Calculated properties

Calculations on SrMgSn<sub>2</sub>Se<sub>4</sub> [Cmmm, No. 65] (+3% (100) biaxial strain) with r²SCAN yield a reflectance at 589 nm of 47.64 %, a refractive index at 193 nm of 1.473 and an extinction coefficient at 193 nm of 1.732.

With MS-PBEl, we obtain for Li<sub>2</sub>GeS<sub>3</sub> (lithium metathiogermanate) [Imm2, No. 44] a calculated smallest direct gap of 1.703 eV.

Calculations on Pd<sub>2</sub>CuPb [Pmmn, No. 59] with PET-OMat-S (machine-learned potential) yield a bulk modulus of 108 GPa.

With HSE06, we obtain for Ce<sub>2</sub>O<sub>2</sub>Cl<sub>5</sub> [Cmmm, No. 65] (-0.75% (010) biaxial strain) (remark: doubtful) a density of states within about 0.2 eV of the Fermi level of 0.428 states/eV per atom.

With PET-MAD-S 1.6 (machine-learned potential), we obtain for InScS2 [P2] (remark: without LO-TO splitting) a highest zone-center phonon frequency of 388 cm⁻¹.

Calculations on α-tin with r²SCAN (remark: doubtful) yield a Poisson's ratio (Hill average) of 0.227. As measured, Sn (I41/amd) has a Poisson's ratio of 0.33 (293 K, annealed).

Calculations on Sn<sub>2</sub>PbBi<sub>2</sub> [I4/mmm, No. 139] with r²SCAN+SOC yield a density of states within about 0.2 eV of the Fermi level of 0.463 states/eV per atom.

Calculations on LaY<sub>2</sub>RhPd<sub>2</sub>Ge<sub>3</sub> [Amm2, No. 38] with PBEsol yield a volume of 19.3 Å³ per atom.

Calculations on C<sub>8</sub>H<sub>10</sub> [P2<sub>1</sub>/c, No. 14] with HSE06+D3 yield a volume of 8.7 Å³ per atom. Experiment gives it a volume of 9.18 Å³/atom (160 K, diffraction).

Calculations on wurtzite ZnSe [P63mc] with HSE06 yield a volume of 23.2 Å³ per atom. Experiment gives it a volume of 22.39 Å³/atom (diffraction).

With PBEsol, we obtain for ScTiRh2 [P4/mmm] a density of 8.062 g/cm³, a mean distance to the nearest neighbour of 2.680 Å, a lattice constant a of 3.036 Å, a lattice constant c of 6.672 Å and a mean distance from the Rh site to its 13 nearest neighbours of 2.845 Å.

Calculations on orthorhombic HfMoW2Si4 [Pmmm] with r²SCAN yield a density of states within about 0.2 eV of the Fermi level of 0.550 states/eV per atom.